Computed values

## LaRhPt2 [#166]
r2SCAN results
atomic volume: 18.9 Å^3/atom

## Ru2Be2Al [#139]
r2SCAN results
atomic volume: 11.3 Å^3/atom

## Ce11O20 [P-1]
r2SCAN results
atomic volume: 14.7 Å^3/atom
expt.: volume = 14.75 Å³/atom (diffraction)

## Cs2NaCrF6 [R-3m]
r2SCAN+U results
atomic volume: 17.0 Å^3/atom
expt.: volume = 16.88 Å³/atom (diffraction)

## La6Pd13Zn4 [Im-3m]
r2SCAN results
atomic volume: 19.9 Å^3/atom

## Pb5Ti5O14 [#1]
r2SCAN+U+rVV10 results
atomic volume: 13.1 Å^3/atom

## NaMgSb [#129]
r2SCAN+rVV10 results
atomic volume: 27.1 Å^3/atom
expt.: volume = 27.57 Å³/atom (diffraction)

## La12Ga20O47Te [#1]
HSE06 results
atomic volume: 13.1 Å^3/atom

## Na5Np3O12 [#189]
r2SCAN results
atomic volume: 13.7 Å^3/atom

## ScGaO3 [#12]
r2SCAN+rVV10 results
atomic volume: 11.7 Å^3/atom

## Al2SiTe [#122]
r2SCANh results
atomic volume: 26.3 Å^3/atom

## Y2Pd6Al [#12]
r2SCAN+rVV10 results
atomic volume: 17.6 Å^3/atom

## SrNiF6 [#166]
r2SCAN+U results
atomic volume: 12.1 Å^3/atom
expt.: volume = 12.02 Å³/atom (diffraction)

## Na2HgO2 [#139]
r2SCAN+rVV10 results
atomic volume: 14.9 Å^3/atom
expt.: volume = 15.49 Å³/atom (diffraction)

## Ni5ZnGa2 [#65]
r2SCAN results
atomic volume: 11.4 Å^3/atom

## Lu2MgTe4 [Fd-3m]
r2SCAN results
atomic volume: 33.9 Å^3/atom

## CeCu4Al [#65]
r2SCAN results
atomic volume: 15.8 Å^3/atom

## Ti6ON2 [#136]
r2SCAN results
atomic volume: 12.2 Å^3/atom

## UMoSi [#62]
r2SCAN results
atomic volume: 17.5 Å^3/atom

## NbV3C2 [#74]
r2SCAN results
atomic volume: 11.9 Å^3/atom

## MnCo5Al2 [#139]
r2SCAN results
atomic volume: 11.5 Å^3/atom

## Ta3NbC4 [#65]
r2SCAN results
atomic volume: 11.2 Å^3/atom

## CrMoO4 [#65]
r2SCAN results
atomic volume: 10.4 Å^3/atom

## Lu5Si4 [#92]
r2SCAN results
atomic volume: 21.1 Å^3/atom

## columbite CuNb2O6
r2SCAN+U results
atomic volume: 11.3 Å^3/atom
expt.: volume = 11.26 Å³/atom (diffraction)

## Fe32O35 [P1]
r2SCAN+U results
atomic volume: 10.5 Å^3/atom

## Ge2Se3 [#14]
r2SCAN+rVV10 results
atomic volume: 27.7 Å^3/atom

## CaCdBi2 [#129]
r2SCAN+rVV10 results
atomic volume: 28.8 Å^3/atom

## ZrW24Mo7 [Fm-3m]
r2SCAN results
atomic volume: 16.0 Å^3/atom

## Ra3Al5 [#194]
r2SCAN results
atomic volume: 32.1 Å^3/atom

## Mg2Ni3Si Laves phase
r2SCAN+rVV10 results
atomic volume: 12.8 Å^3/atom

## Y3Ni19B10O [#8], no spin
r2SCAN results
atomic volume: 10.0 Å^3/atom